First-principles data

vdW-DF3-opt1 predicts that a (100) film of Pb2SnS3 (about 8 Å thick ({110} on the underlying cubic axes), with Hg for the outermost Pb) has an electron affinity of 4.94 eV.
HSE06 gives Ta_Mo in A15 Mo₃Ir (dopant: Ta, 16.7%) a density of states within about 0.4 eV of the Fermi level of 0.798 states/eV per atom.
r2SCAN predicts that a sheet of CdMn2Br6 has an electron affinity of 3.73 eV.
PBEsol predicts that cesium potassium cadmium phosphide (Cs₂K₂CdP₂) (R3̄m) has an elastic constant C13 of 9.38 GPa, an elastic constant C33 of 36.17 GPa, an elastic constant C44 of 4.68 GPa, a Poisson's ratio (Hill average) of 0.312, a longitudinal speed of sound in a polycrystal of 2.812 km/s and a transverse speed of sound in a polycrystal of 1.469 km/s.
As measured, GaAl2N3 (alloy, P63mc) has a band gap of 4.87 eV (film, optical transmittance and reflectance). r2SCAN predicts that O_N (next to 5 Al and 1 Ga) in gallium aluminum nitride (GaAl₂N₃) (P4/nmm) (1 out of 24) (remark: doubtful) has a calculated widest gap near the Fermi level of 2.271 eV.
PBEsol predicts that intermetallic Cu₃Sn (P6₃/mmc) has a density of states within about 0.4 eV of the Fermi level of 0.262 states/eV per atom.
LDA predicts that Ga₇AlSiAs₇ (P1) (well-separated dopants) (remark: doubtful: it includes the strain energy of another functional's geometry) has an interaction energy of the pair (negative for attraction) of 0.183 eV.
TPSS predicts that barium magnesium yttrium oxide (BaMgY₂O₅) (Immm) (remark: doubtful) has a hole mass (harmonic mean over directions) of 1.416 m_e.
BEEF-vdW predicts that a neutral Sc vacancy (4-fold site) in Sc3Si2 (P4/mbm) (30-atom cell) has a density of states within about 0.4 eV of the Fermi level of 0.899 states/eV per atom.
r2SCAN gives the (100) surface of LaPdAuGe2 (P4/nmm) (4.4 Å film) a surface energy of 1.08 J/m².
r2SCAN+SOC predicts that the (112̄0) facet of Hf₂InC (hafnium indium carbide) (R3m) (film thickness 4.9 Å) has a density of states within about 0.2 eV of the Fermi level of 0.760 states/eV per atom.
PBEsol predicts that Ge_P in potassium zinc phosphide (KZnP) (P6₃/mmc) (1 out of 8) (remark: doubtful: the moment doesn't fit the electron count, so bands are partly filled on this k-mesh) has a net spin moment of the cell of 0.556 μB and a largest spin moment on one atom of 0.107 μB.
r2SCAN gives intermetallic Pd₁₅CuIn₄ (P4/mmm) a lattice constant a of 3.989 Å and a lattice constant c of 19.63 Å.
r2SCAN gives the (0 1 0) facet of Cs₂SiH₂F₄ (C2/m) (film thickness 8.8 Å) a surface energy of 0.42 J/m².
HSE06 predicts that the (11-20) surface of InAl4As4Sb (R3m) (4.1 Å film) has an ionization energy of 5.90 eV.
PET-OMat-S (machine-learned potential) gives the (112̄0) facet of strontium rhodium arsenide (SrRhAs) (P6₃/mmc) (film thickness 8.3 Å) a surface energy of 0.81 J/m².
HSE06 predicts that ruthenium chromium oxide (RuCrO₄) (Cmmm) (remark: doubtful) has a calculated band gap of 0.00 eV.
MACE-MPA-0 (machine-learned potential) gives Ba2Cu3AgO4 (C2/m) a volume of 17.6 Å³ per atom.
HSE06 predicts that a vanadium substitutional on Cd in hexagonal cadmium(II) telluride (1 out of 18) (remark: doubtful: it includes the strain energy of another functional's geometry) has a substitution energy of 0.18 eV.
When undoped AgGaSe2 (I-42d) is measured, the band gap is 1.8 eV (powder, optical band gap). LDA predicts that I_Se in chalcopyrite silver selenogallate (1 out of 16) has a calculated gap between filled and empty levels of 0.000 eV and a calculated widest gap near the Fermi level of 0.217 eV.
HSE06 predicts that a neutral Sn vacancy in Ti6GaSn2 (P31m) (27-atom cell, from the pure elements) (remark: doubtful: it includes the strain energy of another functional's geometry) has a formation energy of 4.02 eV.
HSE06 predicts that calcium magnesium mercury oxide (CaMg₂Hg₃O₆) (C2/m) has a volume of 14.7 Å³ per atom.
LDA gives the (1 0 0) facet of Ga₃NAsSb (Imm2) (film thickness 7.5 Å) a density of states within about 0.2 eV of the Fermi level of 0.137 states/eV per atom.
r2SCAN gives intermetallic ZrNbFeCo₃ (R3m) (remark: doubtful: it includes the strain energy of another functional's geometry) an energy of mixing from ZrNbCo4 and ZrNbFe4 in the F-43m structure of -8.199 meV/atom.
HSE06 gives Inᵢ⁰ in lithium silver indium chloride (Li₂AgInCl₆) (R3) (30-atom simulation cell, with respect to the elemental phases) (remark: doubtful: it includes the strain energy of another functional's geometry) a formation energy of 1.76 eV.
HSE06 gives a (101)-cut slab of lanthanum tantalum nitride (La₃Ta₂N₆) (~12 Å thick, outermost Ta replaced by Sb) a density of states within about 0.2 eV of the Fermi level of 0.323 states/eV per atom.
PBEsol+SOC gives intermetallic TiIrZn₂ (F4̄3m) a density of states within about 0.2 eV of the Fermi level of 0.791 states/eV per atom and a mean Fermi velocity of 2.902 10⁵ m/s.
HSE06 predicts that In_Si (next to 3 C) in Ge₂SiC (Pm) (1 out of 6) has a density of states within about 0.4 eV of the Fermi level of 0.065 states/eV per atom.
r2SCAN predicts that Sn2CdSeTe2 (C2) has a volume of 29.2 Å³ per atom.
PBEsol gives C_O (site 1 of 4) in barium zinc oxide (Ba₂ZnO₃) (C2/c) (1 out of 12) a substitution energy of 7.38 eV.
PBEsol predicts that Al₂PAs (I4̄2d) has a calculated band gap of 1.36 eV.
vdW-DF2 predicts that a (112̄0)-cut slab of barium palladium arsenide (BaPdAs) (with a thickness of about 9 Å) has a work function of 3.66 eV.